Calculated properties

GaS (R-3m), sheet, 1 layer by PBE+D3(BJ) -> computed band gap 2.51 eV [experimental value: GaS (3-layer polytype, R-3m): band gap = 2.55 eV (film, room-temperature photoluminescence)]